Formula	Space group	Case	Method	Remark	Result	lab value
Ru4Al3Si	Pmmm	-	r2SCAN	-	e-ph coupling constant 0.338; electronic MFP λe (T = 300 K) 10.07 nm	-
ZnHg3SSeTe2	No. 8	-	r2SCAN	-	formation energy per atom -0.32 eV per atom	-
TiCoSi	P-62m	-	PBEsol	-	phonon resistivity ρph perpendicular to c at room temperature 155.2 micro-ohm cm; 300 K lattice-scattering resistivity along c 56.56 micro-ohm cm; e-ph coupling constant 0.424; electronic MFP λe (T = 300 K) 2.027 nm	-
AgInTe2	No. 160	-	MACE-MPA-0 (machine-learned potential)	-	formation energy per atom -0.27 eV per atom	AgInTe2 (I-42d): formation enthalpy = -115.1 kJ/mol (powder, 298 K, solid-state EMF at 420-489 K)
Zr2Pt2GeSi	No. 160	-	SevenNet-0 (machine-learned potential)	-	Hill shear modulus 20.29 GPa; VRH-averaged elastic modulus E 58.14 GPa; elastic stiffness coefficient c11 171.0 GPa; elastic stiffness coefficient c12 131.2 GPa; elastic stiffness coefficient c13 129.9 GPa; elastic stiffness coefficient c33 172.3 GPa	-
LiCuInAlTe4	I-4	-	PET-MAD-S 1.6 (machine-learned potential)	-	mean atomic volume 29.9 Å^3/atom	-
SrGaSb	No. 156	-	BEEF-vdW	-	mean atomic volume 31.0 Å^3/atom	-
AlGaPSb	No. 26	-	PET-MAD-S 1.6 (machine-learned potential)	-	longitudinal sound speed in the polycrystalline material 5.164 km s⁻¹; transverse elastic wave velocity in the polycrystal 2.978 km s⁻¹; Debye characteristic temperature from elastic data 339.0 K	-
anti-ThCr2Si2-type Er2BiO2	-	-	HSE06	-	mean atomic volume 19.8 Å^3/atom	-
BaAu2	P6/mmm	-	SCAN	-	formation energy per atom -0.89 eV per atom	-
Rb2NaIrCl6	I4/m	-	SCAN0	-	mean atomic volume 25.6 Å^3/atom	-
Mo2Al	I4/mmm	-	r2SCAN	-	lattice parameter along the a axis 3.224 Å; lattice constant c 8.919 Å; ρ 7.844 g/cm3; average nearest-neighbor distance 2.675 Å	-
ScAg3As2O8	No. 12	at 4 GPa	r2SCAN	without LO-TO splitting	maximum zone-center phonon frequency (no LO-TO splitting) 870 1/cm	-
ordered Si0.5Ge0.5	No. 187	at 3 GPa	LDA	-	mean atomic volume 20.2 Å^3/atom	-
La2Ag2O5	C2/m	-4.5% biaxial strain in the (100) plane	r2SCAN	without LO-TO splitting	maximum zone-center phonon frequency (no LO-TO splitting) 650 1/cm	-
Zr2Sn	I4/mcm	-	HSE06	-	formation energy per atom -0.54 eV per atom	-
MgMoN2	No. 194	+3% biaxial strain in the (0001) plane	PBEsol	-	calculated VBM–CBM gap 0.22 eV	-
Zr3SeS5	No. 146	-0.5% biaxial strain in the (0001) plane	PET-OMAD-S+D3(BJ) (machine-learned potential)	-	lowest optical phonon frequency at Γ (imaginary shown as negative) 78.56 1/cm	-
Y2Pt2In	No. 71	-	LDA	-	formation energy per atom -1.06 eV per atom	-
In4PTe3	Pm-3m	-	LDA	-	transverse elastic wave velocity in the polycrystal 1.924 km s⁻¹; Debye characteristic temperature from elastic data 215.3 K	-
delafossite PdCoO2	No. 166	at 2.5 GPa	TM	-	electronic density of states near the Fermi level (within about 0.2 eV) 0.131 states/eV per atom	-
rock-salt NbC	-	+2% biaxial strain in the (110) plane, other dimensions held	r2SCAN	doubtful	ρ(300 K) 35.5 micro-ohm cm	unstrained NbC (Fm-3m): resistivity = 19 μΩ cm
Be2SeTe	I-42d	+2.25% biaxial strain in the (100) plane, other dimensions held	B3PW91	-	calculated Eg^dir 3.541 eV	-
YSc3Cu4	No. 123	-	r2SCAN	-	mean atomic volume 17.9 Å^3/atom	-